Simulation summary

formula	symmetry	case	method	result	lab value
HfZr3O8	I-42m	Y substituting for Zr (site 2 of 2), 16.7% Y	r²SCAN	cell parameter a 5.140 Å; c 10.43 Å; average distance from the dopant site to its 4 nearest neighbors 2.261 Å; volumetric strain based on volume per atom 2.358 %	-
β-Sn₃N₄	-	(0001)-oriented surface, 3.5-Å-thick slab	LDA	ionisation energy 6.36 eV	Sn3N4 (Fd-3m): ionisation energy = 5.9 eV (film)
Cu2InGaO4	P-3m1	(11-20) surface, 7.8 Å film	PBEsol	ionisation energy 4.66 eV	-
SnC₂SiO₈	Imm2	-	PBEsol	static relative permittivity 7.3	-